Calculated properties

HgF2·H2O (P2_1, #4) was studied in r²SCAN+rVV10, where its G equals 14 GPa and its Young modulus equals 39 GPa.
Ac2Se3 (Pnma, #62) was studied in r2SCAN, where its G equals 28 GPa and its Young modulus equals 72 GPa.
In the lab, Ti3O (P-31c) shows a volume of 13.72 Å³/atom (diffraction). Within r2SCAN, Ti3O (P6_322, #182) is found to have a V/N of 14 Å³/atom.
the (101) ScPd6Sn surface (P4/mmm, #123) was studied in r2SCAN, where its surface energy equals 1.6 J m-2.
CsRbTaVN4 (I-4) was studied in r²SCAN+rVV10, where its formation enthalpy equals -1.1 eV atom⁻¹.
Within r²SCAN+U, Y6GeV5O24 (P-1, #2) is found to have a formation enthalpy of -3.1 eV atom⁻¹.
Within a search for hops corrected in HSE06 (with a learned potential, which alone relaxed some or all structures), Li2SrSiO4 (I-42m, #121) (ion: Cu, by: interstitial, directions: 1) is found to have a HSE06 migration barrier of interstitial Cu along the lowest-energy path of 0.99 eV.
LiSbSeS (Pnma, #62) was studied in HSE06, where its calculated E_gap equals 2.1 eV.
Ba3(O2)7 (Amm2, #38) was studied in r²SCAN+rVV10, where its net spin moment equals 0.5 μ_B/atom.
Within r2SCAN, Li3Ti3Ta5Ir8Si8 (Amm2, #38) is found to have a V/N of 15 Å³/atom.
Within r2SCAN, the (0001) surface of Ti3P4 (R-3m) is found to have a surface energy of 0.8 J m-2.
the (100) ordered Ba1.5Sr0.5Si surface (P2_1/m, #11) was studied in r2SCAN (remark: on (100), N next to Ba and Sr, H to Ba, Si and Sr), where its DFT-r2SCAN reaction barrier for NH3 dissociation from the adsorbed molecular precursor equals 0.50 eV and its r2SCAN saddle-point energy for NH3 dissociation equals -0.08 eV.